Crystal	Space group	Case	Functional	Remark	Result	expt.
Ti-Mo-Ni compound Ti<sub>2</sub>MoNi	#123	(110) slab, 6.6 Å thick film	LDA	-	work function Φ 4.58 eV	-
magnesium yttrium germanide MgYGe	#139	(001) slab, 22.7 Å thick film	PBEsol	-	theoretical band gap 0.00 eV	-
B4PAsSb2	I-42m	neutral B vacancy, 32-atom cell, from the pure elements	r2SCAN	doubtful	formation energy E<sub>f</sub> 1.48 eV	-
Co<sub>7</sub>Ti<sub>4</sub>Ge<sub>3</sub>Si<sub>3</sub>	#160	neutral vacancy on the Ti sublattice (12-fold site), periodic cell with 34 atoms	HSE06	-	density of states N(E) averaged over approximately E<sub>F</sub> ± 0.4 eV 0.290 states/eV per atom	-
Li12As2BiP	Imm2	-	vdW-DF	-	ΔE<sub>f</sub> -0.70 eV atom⁻¹	-
half-Heusler MgPdSb	F-43m	(110) surface, 11.1 Å film	vdW-DF2	-	theoretical band gap 0.00 eV	-
GaInSSe	#31	-	PBEsol	-	transverse sound velocity v<sub>t</sub> of the polycrystalline aggregate 2.094 km/s; Θ<sub>D</sub> (elastic) 244.3 K	-
nickel aluminum germanide NiAlGe	#216	Zn incorporated on the Ni sublattice, 1 out of 8	PBEsol	-	density of states N(E) averaged over approximately E<sub>F</sub> ± 0.4 eV 0.287 states/eV per atom	-
OsTlOCl4	-	sheet	r2SCAN+SOC	-	work function Φ 6.70 eV	-
fluorite-type BaF<sub>2</sub>	-	-	PBEsol	-	volume per atom 19.3 Å3/atom	volume = 19.86 Å³/atom (diffraction)
Nb-Mn-Ru-Ir compound Nb<sub>4</sub>MnRuIr<sub>6</sub>	#12	-	PET-OMat-S (machine-learned potential)	-	volume per atom 15.3 Å3/atom	-
Ru-Rh-Pt compound RuRh<sub>7</sub>Pt<sub>4</sub>	#164	-	TPSS	-	density of states N(E) averaged over approximately E<sub>F</sub> ± 0.4 eV 1.445 states/eV per atom	-
Ir-Pt-Al compound Ir<sub>3</sub>PtAl<sub>4</sub>	#123	(110) slab, 10.3 Å thick film	LDA	-	density of states N(E) averaged over approximately E<sub>F</sub> ± 0.2 eV 0.464 states/eV per atom	-
Fe-Pt-Pd-Ni compound FePt<sub>2</sub>Pd<sub>2</sub>Ni<sub>3</sub>	#10	-	AM05	doubtful: it includes the strain energy of another functional's geometry	ΔE<sub>f</sub> -0.01 eV atom⁻¹	-
Hg<sub>2</sub>Cd<sub>2</sub>S<sub>3</sub>Te	#6	neutral antisite Cd on the Hg sublattice (next to 3 S and 1 Te), pure-element reservoirs, 32-atom supercell	PBEsol	-	formation energy E<sub>f</sub> -0.78 eV	-
potassium lithium manganese chloride KLiMnCl<sub>6</sub>	#149	-	PBEsol	-	magnetic moment per atom 0.33 μ_B/atom	-